When ZnInPS (space group R3m, #160) is calculated with DFT-HSE06, the volume is 23.1 Å³ per atom. We ran PET-OMat-S (machine-learned potential) on LuZrNO2 (space group I212121, #24) (at 8 GPa) and found that its volume is 12.6 Å³ per atom. When Re5S2Se4Te4 (space group P3m1, #156) is calculated with r²SCAN+rVV10, the volume is 21.4 Å³ per atom. We ran DFT-r2SCAN on Nb16CuPt (space group Cmmm, #65) (under biaxial strain of +0.8% in the (010) plane) and found that its volume is 17.6 Å³ per atom. When Sr3TaN3 (space group Cmcm, #63) is calculated with DFT-r2SCAN, the volume is 20.2 Å³ per atom. We ran optB88-vdW on Nb5Sb (space group Cmmm) and found that its volume is 18.9 Å³ per atom. When Au4Cu3 (space group I4/mmm) is calculated with optB88-vdW, the volume is 15.6 Å³ per atom. When PdAuAg2Sn6 (space group P2) (-0.8% uniaxial strain along [100]) is calculated with PET-OMat-S (machine-learned potential) (remark: doubtful: it relaxed to a cell whose proportions differ from the given one's by over 8%), the volume is 24.0 Å³ per atom. We ran rev-vdW-DF2 on WMoS4 (space group P-6m2, #187) (P-6m2 site ordering, fraction of unlike pairs = 0%) and found that its volume is 17.9 Å³ per atom. We ran DFT-r2SCAN on RhNi7 (space group Fm-3m, #225) and found that its volume is 11.1 Å³ per atom. We ran MACE-MPA-0 (machine-learned potential) on Hf4Ti2SiGe3 (space group Amm2, #38) ([100] axis strained uniaxially by +2.4%) and found that its volume is 17.9 Å³ per atom. We ran DFT-r2SCAN on LaLuCu2O5 (space group Cm, #8) ([010] axis strained uniaxially by +3.6%) and found that its volume is 13.1 Å³ per atom. When MgGeN2 (space group R-3m, #166) ([1-100] axis strained uniaxially by +0.5%) is calculated with TM, the volume is 9.5 Å³ per atom. Measurements on Sr2MgAl3 (P63/mmc) find a volume of 29.69 Å³/atom (293 K, diffraction). When Sr2MgAl3 (space group Cm) is calculated with DFT-HSE06, the volume is 26.9 Å³ per atom. When Ag2InSbSe4 (space group I-4m2, #119) (under biaxial strain of -0.5% in the (001) plane) is calculated with DFT-r2SCAN, the volume is 23.0 Å³ per atom. We ran DFT-PBEsol on MoTlOF2 (space group P4/mmm, #123) (ordered variant in Pmmm) and found that its volume is 14.2 Å³ per atom.